First-principles data

formula & symmetry & case & theory & remark & result & expt. \\
\hline
SnZnO$_{2}$ & Aem2 & - & GLLB-SC & doubtful & hole effective mass m$_{h}$* harmonically averaged over directions 1.482 m₀ & - \\
AgCuBr2 & P3m1 & - & LDA & - & hole effective mass m$_{h}$* harmonically averaged over directions 0.329 m₀; Hill shear modulus 7.52 GPa; Hill-averaged Young's modulus 21.51 GPa; c$_{11}$ 56.29 GPa; c$_{12}$ 42.53 GPa & - \\
Ba$_{2}$ZrPbO$_{6}$ & I4/m & - & r²SCAN & doubtful & hole effective mass m$_{h}$* harmonically averaged over directions 2.494 m₀ & - \\
LuSc$_{3}$O$_{6}$ & R3 & - & revPBE & doubtful & hole effective mass m$_{h}$* harmonically averaged over directions 2.232 m₀ & - \\
2H-ZnS & - & - & GLLB-SC & - & hole effective mass m$_{h}$* harmonically averaged over directions 0.447 m₀ & hole mass 1.4 m_e (along c, top) \\
AlIn$_{2}$GaAs$_{4}$ & P$\bar{4}$2m & ε = +1.6% along [001], all other strain components zero & r²SCAN & - & hole effective mass m$_{h}$* harmonically averaged over directions 0.105 m₀; total energy per atom referenced to zero strain 1.949 meV atom⁻¹; uniaxial normal stress (compression negative) 1.569 GPa & - \\
ZnMnTe2 & Cm & - & PBEsol & doubtful & hole effective mass m$_{h}$* harmonically averaged over directions 0.393 m₀ & - \\
CdZn$_{3}$Te$_{4}$ & P3m1 & - & PBE & - & hole effective mass m$_{h}$* harmonically averaged over directions 0.216 m₀ & - \\